Simulation summary

orthorhombic Zr3CP (Cmcm) was studied in r²SCAN-L, where its density of states within about 0.2 eV of the Fermi level equals 0.418 states/eV per atom.
orthorhombic Al-Mo compound AlMo5 (Cmmm) was studied in SevenNet-l3i5 (machine-learned potential), where its shear modulus (Hill average) equals 42.24 GPa, its Young's modulus (Hill average) equals 119.1 GPa, its Poisson's ratio (Hill average) equals 0.410, its longitudinal speed of sound in a polycrystal equals 5.574 km/s, its transverse speed of sound in a polycrystal equals 2.176 km/s and its elastic Debye temperature equals 293.2 K.
tetragonal Li2CN2 (I4/mmm) was studied in HSE06@PBE, where its calculated band gap equals 4.83 eV.
Within PET-OMat-S (machine-learned potential), Ni5Cu3In4 (P3m1) is found to have a formation energy of -0.02 eV per atom.
Within EAM (force field), Ni4Au2Ag3 (C2/m) (remark: without LO-TO splitting) is found to have a highest zone-center phonon of 209 cm⁻¹.
Within GGA-PBEsol, monoclinic Au2CdSiSe3Te (Cm) is found to have a volume of 25.8 Å³ per atom.
Within r²SCAN, Ba6MoW3O18 (R3) is found to have a calculated band gap of 3.41 eV.
Within GGA-PBEsol, tetragonal RbLiCdSe2 (rubidium lithium cadmium selenide) (I-4m2) is found to have a formation energy of -1.03 eV per atom.
trigonal ordered Mg0.25Cd0.75Se0.75Te0.25 (P3m1) was studied in DFT-LDA (remark: doubtful: it includes the strain energy of another functional's geometry), where its formation energy equals -0.63 eV per atom.
tetragonal Ti-Pt-Al compound TiPt2Al5 (I4/mmm) was studied in HSE12 (remark: without LO-TO splitting), where its highest zone-center phonon equals 354 cm⁻¹.
Within SCAN, cubic ScIrCoGe (scandium iridium cobalt germanide) (F-43m) (at 20 GPa) is found to have a density of states within about 0.2 eV of the Fermi level of 0.254 states/eV per atom, a mean Fermi velocity of 5.493 10⁵ m/s, a spin polarisation near the Fermi level of 88.77 % and a largest spin moment on one atom of 1.256 μB.
rhombohedral Ca-Ir-Pb compound Ca2Ir3Pb (R-3m) was studied in vdW-DF-cx (remark: doubtful: it includes the strain energy of another functional's geometry), where its formation energy equals -0.22 eV per atom.
Within HSE, rhombohedral ordered Mg0.25Cd0.5Zn0.25Te (R3m) (R3m site ordering, fraction of unlike pairs = 30%) is found to have a density of 5.144 g/cm³, a mean distance to the nearest neighbour of 2.758 Å, a lattice constant a of 4.545 Å and a lattice constant c of 89.31 Å.
monoclinic HfV2C2 (hafnium vanadium carbide) (C2) was studied in PET-OMAD-S (machine-learned potential), where its shear modulus (Hill average) equals 121.5 GPa, its Young's modulus (Hill average) equals 301.2 GPa, its highest zone-centre vibration of the computed cell equals 769.4 cm⁻¹, its energy relative to the Immm order equals 124.0 meV/atom, its Poisson's ratio (Hill average) equals 0.239 and its longitudinal speed of sound in a polycrystal equals 6.406 km/s.
Within r²SCAN, Pt2NiCuAl6 (P3m1) is found to have a formation energy of -0.76 eV per atom.
Within r²SCAN+rVV10, monoclinic NbPdTe4 (niobium palladium telluride) (Cm) is found to have a mean distance from the Nb site to its 6 nearest neighbours of 2.791 Å.
Within optB88-vdW, orthorhombic Hf3NbCN2 (Imm2) (-0.5% [001] uniaxial strain) is found to have a calculated band gap of 0.00 eV.
tetragonal Ca4PbO5 (calcium lead oxide) (I4) was studied in WC (remark: doubtful: it includes the strain energy of another functional's geometry), where its formation energy equals -2.74 eV per atom.
AuCuSb (P213) was studied in r²SCAN, where its formation energy equals 0.03 eV per atom.
rhombohedral PdPbI6 (palladium lead iodide) (R-3m) (+1.5% (0001) biaxial strain) was studied in LAK, where its volume equals 45.4 Å³ per atom.
tetragonal NbGe2 (niobium germanide) (I4/mmm) (-0.75% (001) biaxial strain) was studied in r²SCAN+D3(BJ)-ATM+SOC, where its volume equals 15.9 Å³ per atom.
orthorhombic Sr2SO (Pmma) was studied in MACE-MPA-0 (machine-learned potential), where its formation energy equals -2.28 eV per atom.
In experiments on unstrained Fe0.5Ni0.5 (alloy, Fm-3m), the saturation moment per atom is 1.65 μB (magnetisation). L10 NiFe (P4/mmm) ([100]–[001] shear strain: +3.38%) was studied in OFR2, where its magnetic moment equals 1.63 μB per atom.
Within PET-MAD-S 1.6+D3(BJ) (machine-learned potential), monoclinic C2As2F12N2Te4 (P21/c) (at 2 GPa) is found to have a volume of 16.7 Å³ per atom.